Computed values

When ordered Hf0.5Zr0.5Ga (space group C2, No. 5) is calculated with DFT (LDA), the electronic density of states near the Fermi level (within about 0.4 eV) is 0.611 states/eV per atom. We ran DFT-PBEsol on B13C2 (space group R-3m) and found that its electronic density of states near the Fermi level (within about 0.4 eV) is 0.217 states/eV per atom, its Hill shear modulus is 153.0 GPa, its isotropic Young's modulus in the Voigt–Reuss–Hill (VRH) scheme is 375.2 GPa, its elastic constant C11 is 520.5 GPa, its elastic constant C12 is 129.1 GPa and its elastic constant C13 is 79.43 GPa. In the lab, B13C2 (R-3m) shows a shear modulus of 203 GPa and a Young's modulus of 475 GPa. When C7Si4W3 (space group R3m, No. 160) (7.5 GPa) is calculated with vdW-DF-cx, the electronic density of states near the Fermi level (within about 0.4 eV) is 0.327 states/eV per atom. We ran WC on FeGaMo (space group Imm2, No. 44) (up-up-down spin configuration) and found that its electronic density of states near the Fermi level (within about 0.4 eV) is 0.731 states/eV per atom, its largest single-site spin moment (m_max) is 0.000 μB and its ΔE vs. the FM-start solution is 0.000 meV per Fe atom. When MoO2 (space group Pa-3, No. 205) (+2.4% shear deformation between [001] and [110]) is calculated with DFT-r2SCAN, the electronic density of states near the Fermi level (within about 0.4 eV) is 0.233 states/eV per atom, the spin polarisation near the Fermi level is 96.63 %, the largest single-site spin moment (m_max) is 1.958 μB, the E(ε) − E(0) is 2.318 meV/atom and the τ is 2.988 GPa. When Co2Hf3Ni2Si5 (space group Pmm2, No. 25) (8 GPa) is calculated with vdW-DF3-opt1, the electronic density of states near the Fermi level (within about 0.4 eV) is 0.577 states/eV per atom. We ran v2-sregTM on AgAuNa2Te2 (space group P-6m2, No. 187) and found that its electronic density of states near the Fermi level (within about 0.4 eV) is 0.038 states/eV per atom. We ran r2SCAN+rVV10 on Ag2CuNi5Ru4 (space group Cm, No. 8) (ordered Cm structure with 44% unlike-atom pairs) and found that its electronic density of states near the Fermi level (within about 0.4 eV) is 0.784 states/eV per atom, its spin polarisation near the Fermi level is -22.79 % and its largest single-site spin moment (m_max) is 1.732 μB. We ran DFT-r2SCAN on FeO6Pb2Sn (space group R-3, No. 148) (ordered R-3 structure with 100% unlike-atom pairs) and found that its electronic density of states near the Fermi level (within about 0.4 eV) is 0.213 states/eV per atom, its spin polarisation near the Fermi level is 98.80 % and its largest single-site spin moment (m_max) is 3.462 μB. We ran WC on Li3NaO4Pt (space group P1, No. 1) (ordered Cm structure with 54% unlike-atom pairs) and found that its electronic density of states near the Fermi level (within about 0.4 eV) is 0.653 states/eV per atom. When B6Mn23 (space group Fm-3m, No. 225) (1.5 GPa) is calculated with DFT-PBEsol (remark: doubtful), the electronic density of states near the Fermi level (within about 0.4 eV) is 1.161 states/eV per atom, the spin polarisation near the Fermi level is 13.15 %, the Hill shear modulus is 139.0 GPa, the isotropic Young's modulus in the Voigt–Reuss–Hill (VRH) scheme is 357.4 GPa, the elastic constant C11 is 430.1 GPa and the elastic constant C12 is 201.9 GPa. When La2SiZn3 (space group Fmmm, No. 69) is calculated with DFT-PBEsol, the electronic density of states near the Fermi level (within about 0.4 eV) is 0.729 states/eV per atom.